First-principles data

titanium dioxide (Fd-3m) by DFT (PBE) -> volume per atom 24.5 Å³/atom; vs measured: TiO2 (P42/mnm): volume = 10.39 Å³/atom (300 K, diffraction)
cobalt orthogermanate (Fd-3m) by rigid-ion Morse (force field) -> volume per atom 10.4 Å³/atom
potassium calcium iodide (P4/mbm) by DFT (r2SCAN) -> volume per atom 43.9 Å³/atom
TiSi2O6 (C2), at 7.5 GPa by rigid-ion Morse (force field) -> volume per atom 12.0 Å³/atom
TaSiGe2 (P-4m2) by DFT (PBE) -> volume per atom 24.0 Å³/atom
Ga6ZnSiN8 (Pm), at 12 GPa by GFN1-xTB (tight binding) -> volume per atom 11.5 Å³/atom
MgLiAg4La2 (P4/mmm) by DFT (r2SCAN) -> volume per atom 23.6 Å³/atom
SnGeSiN4 (Pm) by DFT (PBE) -> volume per atom 13.1 Å³/atom
NbZrCN (P4/mmm) by DFT (r2SCAN) -> volume per atom 11.7 Å³/atom
cubic STO, +1% [110] uniaxial strain by rSCAN -> volume per atom 12.0 Å³/atom; vs measured: unstrained SrTiO3 (Pm-3m): volume = 11.85 Å³/atom (diffraction)
Bi6SrBa (P4/mmm), -3% [100] uniaxial strain by PET-OMAD-S (machine-learned potential) -> volume per atom 31.4 Å³/atom
AgCuAl3 (P3m1), -2.4% biaxial strain in the (0001) plane by DFT (PBEsol) -> volume per atom 15.6 Å³/atom